Benchmark for Hf3Ge2 (P4/mbm)

### Lattice constant c
| source | value | notes |
|---|---|---|
| measured | 3.72 Å | U3Si2 type |
| SCAN | 3.639 Å | calculated |
| vdW-DF-cx | 3.652 Å | calculated |
| DFT-HSE06 | 3.715 Å | calculated |
| PBE0 | 3.715 Å | calculated |
| revPBE+D3 | 3.65 Å | calculated |
| DFT-PBEsol | 3.65 Å | calculated |
| LAK | 3.745 Å | calculated |
| AM05 | 3.645 Å | calculated |
| DFT-PBE | 3.702 Å | calculated |
| RPBE | 3.74 Å | calculated |
| DFT-r2SCAN | 3.702 Å | calculated |
| DFT (LDA) | 3.613 Å | calculated |
| revPBE | 3.731 Å | calculated |
| r2SCAN+D3 | 3.683 Å | calculated |

### Resistivity at 300 K
| source | value | notes |
|---|---|---|
| measured | 110 μΩ cm | polycrystal, 293 K, four-probe |
| PBEsol+SOC | 41 μΩ cm | calculated |
| DFT-r2SCAN | 45 μΩ cm | calculated |

### Band gap
| source | value | notes |
|---|---|---|
| measured | 0 eV | metallic, no gap |
| DFT-PBEsol | 0.00 eV | calculated |
| DFT-r2SCAN | 0.00 eV | calculated |
| MS-PBEl | 0.00 eV | calculated |
| rSCAN | 0.00 eV | calculated |
| DFT-PBE | 0.00 eV | calculated |
| TPSS | 0.00 eV | calculated |
| rVV10 | 0.00 eV | calculated |
| DFT-HSE06 | 0.00 eV | calculated |
| rev-vdW-DF2 | 0.00 eV | calculated |
| r2SCAN+SOC | 0.00 eV | calculated |
| MS2 | 0.00 eV | calculated |
| optB88-vdW | 0.00 eV | calculated |
| DFT (LDA) | 0.00 eV | calculated |
| MS1 | 0.00 eV | calculated |

### Lattice constant a
| source | value | notes |
|---|---|---|
| measured | 7.06 Å | U3Si2 type |
| PBE+D3 | 7.096 Å | calculated |
| DFT-r2SCAN | 7.115 Å | calculated |
| DFT-PBE | 7.165 Å | calculated |
| r2SCAN0 | 7.1 Å | calculated |
| optB88-vdW | 7.139 Å | calculated |
| DFT-HSE06 | 7.086 Å | calculated |
| OFR2 | 7.084 Å | calculated |
| BEEF-vdW | 7.165 Å | calculated |
| DFT (LDA) | 7.02 Å | calculated |
| DFT-PBEsol | 7.088 Å | calculated |
| vdW-DF-cx | 7.09 Å | calculated |
| LAK | 7.178 Å | calculated |
| optB86b-vdW | 7.108 Å | calculated |
| PBE0 | 7.119 Å | calculated |